{"formula": "AuCu2Sn3", "sg": "C2/m", "case": "(110)-oriented surface, 4.1-Å-thick slab", "xc": "DFT-LDA", "work function Φ [eV]": 4.50}
{"formula": "cubic titanium(IV) carbide", "case": "(001)-oriented surface, 13.0-Å-thick slab", "xc": "DFT-LDA", "work function Φ [eV]": 4.93, "experiment": "work function 3.8 eV ((001) face, experiment quoted from Oshima et al.)"}
{"formula": "Ru3Ga", "sg": "P63/mmc", "case": "(0001) surface, 6.5 Å film", "xc": "DFT-LDA", "work function Φ [eV]": 5.12}
{"formula": "TiTaGe2Si2", "sg": "F222", "case": "(110)-oriented surface, 6.3-Å-thick slab", "xc": "r2SCAN meta-GGA", "work function Φ [eV]": 4.72}
{"formula": "ZrTiSi2", "sg": "Pmn21", "case": "(100)-oriented surface, 7.5-Å-thick slab", "xc": "optB88-vdW", "work function Φ [eV]": 3.96}
{"formula": "Au (gold)", "sg": "I4/mmm", "case": "(100)-oriented surface, 11.9-Å-thick slab", "xc": "RPBE", "work function Φ [eV]": 4.75, "experiment": "Au (Fm-3m): work function 5.22 eV ((100) face)"}
{"formula": "LiCdO2", "sg": "R-3m", "case": "(11-20) surface, 8.0 Å film", "xc": "DFT (PBEsol)", "work function Φ [eV]": 5.54}
{"formula": "PtSe2 (platinum(IV) selenide)", "case": "Sb-for-Pt substitution (Sb_Pt) in a sheet, 1 in every 12 substituted", "xc": "DFT (PBEsol)", "remark": "doubtful: a missing or small moment may come from starting with too little spin, or none", "work function Φ [eV]": 4.56}
{"formula": "rhombohedral Sb", "sg": "R-3m", "case": "(11-20) surface, 13.1 Å film", "xc": "DFT-LDA", "work function Φ [eV]": 4.60, "experiment": "Sb (R-3m): work function 4.7 eV"}
{"formula": "beta-molybdenum(IV) telluride", "case": "atomically thin sheet, 1-layer-thick film", "xc": "DFT-LDA", "work function Φ [eV]": 4.80, "experiment": "MoTe2 (1T' (monoclinic), P21/m): work function 4.5 eV (film, UPS)"}
{"formula": "LaPd2As2", "sg": "I4/mmm", "case": "(100)-oriented surface, 6.4-Å-thick slab", "xc": "r2SCAN+SOC", "work function Φ [eV]": 3.85}
{"formula": "CaF2-type nickel disilicide", "case": "(111)-oriented surface, 12.4-Å-thick slab", "xc": "DFT-LDA", "work function Φ [eV]": 4.73, "experiment": "NiSi2 (Fm-3m): work function 5.03 eV"}
{"formula": "MoPBr", "sg": "R3m", "case": "atomically thin sheet, 4 monolayers", "xc": "DFT-LDA", "remark": "doubtful", "work function Φ [eV]": 3.92}
{"formula": "α-molybdenum diboride", "sg": "P6/mmm", "case": "(11-20)-oriented surface, 7.6-Å-thick slab", "xc": "r2SCAN+rVV10", "work function Φ [eV]": 5.32}
{"formula": "PtAuSn8", "case": "(010) surface slab, ca. 12 Å thick, in the ordered crystal's own setting, outermost Sn sites occupied by Ga", "xc": "r2SCAN+rVV10+SOC", "work function Φ [eV]": 4.01}
{"formula": "fluorite-type cobalt disilicide", "sg": "Fm-3m", "case": "(111)-oriented surface, 12.3-Å-thick slab", "xc": "DFT (PBE)", "work function Φ [eV]": 5.04, "experiment": "CoSi2 (Fm-3m): work function 4.4 eV"}